Computed values

PBEsol run on TiMoCN (P6_3mc), neutral Mo_Ti, 32-atom cell, from the pure elements finished: formation enthalpy = 0.56 eV
HSE12s run on Hf3TaS2Te5Se (Pm) finished: calculated band gap = 0.00 eV
r²SCAN+rVV10 run on Al5P3AsSb (R3m), (11-20) surface, 8.0 Å film (remark: doubtful: it includes the strain energy of another functional's geometry) finished: surface energy = 0.90 J m-2
r²SCAN+SOC run on Pt2Cu (Cmcm) finished: cell volume per atom = 14.1 A^3/atom
HSEsol run on AgCuBiO4 (Imma) finished: maximum local spin moment = 0.722 Bohr magnetons
PBEsol+DMFT run on Ta2Nb2CN3 (P-3m1) finished: largest paramagnetic-state d-shell local moment at long times = 0.068 Bohr magnetons, largest instantaneous d-shell magnetic moment = 1.645 Bohr magnetons
r2SCAN run on La4N2O3 (C2/m), (0 1 0)-oriented surface, 7.3 Å film finished: ionization potential (IP) = 3.10 eV
HSE12 run on Zr2Ti2N3 (C2/m), (1 1 0)-oriented surface, 9.0 Å film finished: calculated band gap = 0.00 eV
r2SCAN run on MoN (P31c), Hf_Mo (site 1 of 2), 1 in 24 finished: cell parameter a = 5.749 Å, c-axis lattice parameter = 5.652 Å, volumetric strain based on volume per atom = 0.703 %
BEEF-vdW run on Ca2IrSi (R3m), neutral V_Ca (site 2 of 2), 28-atom cell, from the pure elements finished: formation enthalpy = 2.24 eV
r²SCAN+SOC run on BaSrZn2Sn2 (P-3m1) finished: density of electronic states g(E) within roughly 0.2 eV on either side of the Fermi level = 0.194 states/eV per atom
r2SCAN run on Ti3MoCo2Si3 (Amm2), (0 1 0)-oriented surface, 10.7 Å film finished: mean NN distance = 2.402 Å, geometric slab thickness excluding atomic radii = 9.481 Å, shortest interatomic distance = 2.245 Å
r²SCAN0 run on In3GaAs4 (P-4m2) finished: calculated widest DOS gap near the Fermi level E_F = 1.279 eV, calculated highest occupied to lowest unoccupied eigenvalue gap = 1.279 eV; vs expt.: In0.75Ga0.25As (alloy, F-43m): band gap = 0.57 eV (12 K, band-to-band photoluminescence peak)
HSE06 run on GeTe, neutral V_Te in a sheet, 36-atom cell finished: calculated widest DOS gap near the Fermi level E_F = 0.295 eV, calculated highest occupied to lowest unoccupied eigenvalue gap = 0.295 eV
HSE06 run on Ti3SiC (Pnma), (0 0 1)-oriented surface, 11.8 Å film (remark: doubtful: it includes the strain energy of another functional's geometry) finished: surface energy = 2.56 J m-2
r²SCAN+D3(BJ)-ATM run on BaScB2O6 (R-3), Ge_B, 1 in 8 finished: density of electronic states g(E) within roughly 0.4 eV on either side of the Fermi level = 0.404 states/eV per atom
PBEsol run on Pd4Al (P2_13) finished: density of electronic states g(E) within roughly 0.4 eV on either side of the Fermi level = 0.696 states/eV per atom
LDA run on Ag2AlTeSe4 (P1), Ge substituting for Al, 1 in 4 (remark: doubtful: it includes the strain energy of another functional's geometry) finished: ΔE_sub = 1.38 eV
MACE-MPA-0 (machine-learned potential) run on Ti2NbPd8 (C2/m) finished: frequency of the lowest Γ-point optical mode (negative values denote imaginary frequencies) = 81.11 1/cm
PBEsol run on Pu2TaRh9 (P-3m1) finished: bulk elastic modulus = 256 GPa
r²SCAN+rVV10 run on CuInTe2 (I-42d) finished: calculated widest DOS gap near the Fermi level E_F = 0.451 eV, calculated highest occupied to lowest unoccupied eigenvalue gap = 0.451 eV; vs expt.: band gap = 0.96 eV (approximate)
r2SCAN run on NiCu6Al (P4/mmm), Pt_Cu (next to 2 Al, 8 Cu and 2 Ni), 1 in 24 finished: ΔE_sub = -0.90 eV
HSE06 run on In2Al2Se3S (Cm) finished: calculated band gap = 0.00 eV
r²SCAN+D4 run on Rb2TeCl2Br4 (I4/m), (1 0 1)-oriented surface, 18.3 Å film (remark: doubtful: the cells may differ in a second way, such as a distortion that only some of them made, so their differences needn't come from the stated change) finished: surface energy = 0.10 J m-2
WC run on orthorhombic BeSiN2 (Pna21), (100) surface, 5.0 Å film finished: calculated band gap = 3.12 eV
vdW-DF2 run on Hf3Ir3Co3AlIn2 (Imm2) (remark: doubtful: it includes the strain energy of another functional's geometry) finished: heat of formation = -0.50 eV atom⁻¹
PBEsol run on B3 BeS, Co_Be, 1 in 27 (remark: doubtful) finished: calculated widest DOS gap near the Fermi level E_F = 1.100 eV; vs expt.: undoped BeS (F-43m): band gap = 5.5 eV
r²SCAN+SOC run on Y4ZnC2Bi (P-6m2), (11-20)-oriented surface, 9.1 Å film (remark: doubtful: it includes the strain energy of another functional's geometry) finished: surface energy = 0.93 J m-2
r2SCAN run on Pd5SnSe2, Mn_Pd (10-fold site) in a sheet, 1 in 20 (remark: doubtful) finished: vacuum work function = 4.95 eV
MACE-MPA-0 (machine-learned potential) run on Cr2Cu2SbS6 (C2/m) finished: heat of formation = -0.40 eV atom⁻¹
BEEF-vdW run on TiAgIn (C2/m) finished: calculated band gap = 0.00 eV
HSE03 run on HfZrS2Se2 (C2/m), sheet, 1 layer finished: calculated band gap = 1.34 eV